Calculated properties

crystal	space group	system	theory	remark	volume per atom [Å³ per atom]	observed
In7P6Sb	R3m	-	r2SCAN meta-GGA	-	27.0	-
rhombohedral Ru2Ta2W3	R-3m, #166	-	HISS	-	15.6	-
triclinic S9W2Y2	P-1, #2	-	DFT (PBEsol)	-	21.2	-
alpha-bismuth triselenide	-	+1.2% uniaxial strain along [11-20]	GFN1-xTB (tight binding)	-	25.8	unstrained Bi2Se3 (R-3m): volume = 28.38 Å³/atom (diffraction)
CsNaMg2SbAs	Imm2	-	DFT-LDA	-	29.8	-
VNi	Cmmm	-	DFT-LDA	-	11.3	-
antiperovskite Ca3OSn	Pm-3m, #221	+0.75% biaxial strain in the (110) plane	optPBE-vdW	-	22.9	unstrained Ca3OSn (Pm-3m): volume = 22.59 Å³/atom (diffraction)
TaTiC2	Pmmn	-	PET-OMAD-S (machine-learned potential)	-	10.4	-
hexagonal MoPtS2Se2	P-6m2, #187	-	r2SCAN+D3(BJ)	-	19.9	-
tetragonal ordered ZnSe0.8Te0.2	I-4m2, #119	+2% biaxial strain in the (100) plane	HSEsol	-	24.0	-
tetragonal SbSc2Se	P4/mmm, #123	-	DFT (PBEsol)	-	22.3	-
orthorhombic BGa3In2Sb6	Pmm2, #25	-	r2SCAN meta-GGA	-	28.9	-
LaIn2BiTe4	P2/m	-	HISS	-	36.0	-
Tl3PS3	R3m	-	MS0	-	27.2	-
NiPd5	P-62m	-	DFT (PBEsol)	doubtful: two programs disagree under PBEsol	14.0	-
ilmenite-type zinc metatitanate	-	+1.2% biaxial strain in the (0001) plane	r2SCAN meta-GGA	-	10.4	-
orthorhombic AlCsTe2	Ama2, #40	-	r2SCAN meta-GGA	-	46.4	-
BaCuAlSi2	I-4m2	+0.8% uniaxial strain along [001]	r2SCAN+SOC	-	19.9	-
InP	Cmc21	-	rMS-RPBEl	-	26.3	InP (F-43m): volume = 25.03 Å³/atom (diffraction)
orthorhombic Ta2V3	Fmmm, #69	at 12 GPa	GAM	-	14.7	-
orthorhombic lanthanum gallium oxide	Pnma, #62	-	r2SCAN+D4	-	11.7	volume = 11.74 Å³/atom (diffraction)
tetragonal Cr3V2	I4/mmm, #139	-1% biaxial strain in the (110) plane	DFT (PBEsol)	-	11.6	-
trigonal Cd3HgS2Te2	P3m1, #156	-	r2SCAN meta-GGA	-	30.2	-
In5P2As3	C2	-	SOGGA	-	26.8	-